Computed values

CuAlGe [F-43m] by PBEsol (remark: without LO-TO splitting) → maximum zone-center phonon frequency (no LO-TO splitting) 276 1/cm
tetragonal Ag2CdI4 [I-42m] by r²SCAN (remark: without LO-TO splitting) → maximum zone-center phonon frequency (no LO-TO splitting) 141 1/cm
SrCa2Al2As4 [C2/m] by r²SCAN (remark: without LO-TO splitting) → maximum zone-center phonon frequency (no LO-TO splitting) 378 1/cm
Pd2AuZn3 [P4/mmm] by HSE06 (remark: without LO-TO splitting) → maximum zone-center phonon frequency (no LO-TO splitting) 196 1/cm
ordered GaP0.25As0.5Sb0.25 [R3m] by GFN1-xTB (tight binding) (remark: without LO-TO splitting) → maximum zone-center phonon frequency (no LO-TO splitting) 325 1/cm
Mg3Al2O6 [R3m], in the Mg3Ga2O6 lattice by r²SCAN (remark: without LO-TO splitting) → maximum zone-center phonon frequency (no LO-TO splitting) 733 1/cm
Pb2TeCl2 [R-3m] by r2SCAN+rVV10 (remark: without LO-TO splitting) → maximum zone-center phonon frequency (no LO-TO splitting) 177 1/cm
ordered Ga0.5Al1.5PBi [R3m], (0001) in-plane biaxial strain of -1.5% by SG4 (remark: without LO-TO splitting) → maximum zone-center phonon frequency (no LO-TO splitting) 419 1/cm
YbNi2Si2 [I4/mmm], (100) in-plane biaxial strain of +0.75% by PBEsol (remark: without LO-TO splitting) → maximum zone-center phonon frequency (no LO-TO splitting) 384 1/cm
GaSe [C2/m], in the GaTe lattice by rVV10 (remark: without LO-TO splitting) → maximum zone-center phonon frequency (no LO-TO splitting) 266 1/cm [measured: unstrained GaSe (P-6m2): highest zone-centre phonon 306 cm⁻¹ (Raman)]
ordered InP0.4As0.6 [Cm], under 3 GPa pressure by r²SCAN (remark: without LO-TO splitting) → maximum zone-center phonon frequency (no LO-TO splitting) 338 1/cm
Sn2Se [P63/mmc] by HSE06 (remark: without LO-TO splitting) → maximum zone-center phonon frequency (no LO-TO splitting) 141 1/cm
GaAlB2P4 [Pm], -2.4% biaxial strain in the (100) plane by r²SCAN (remark: without LO-TO splitting) → maximum zone-center phonon frequency (no LO-TO splitting) 753 1/cm
RhPt2Sn [P4/mmm] by PBEsol (remark: without LO-TO splitting) → maximum zone-center phonon frequency (no LO-TO splitting) 203 1/cm
GdOBr [P4/nmm] by HSE06 (remark: without LO-TO splitting) → maximum zone-center phonon frequency (no LO-TO splitting) 640 1/cm
BaEuIr2Ge6 [Amm2] by r²SCAN (remark: without LO-TO splitting) → maximum zone-center phonon frequency (no LO-TO splitting) 247 1/cm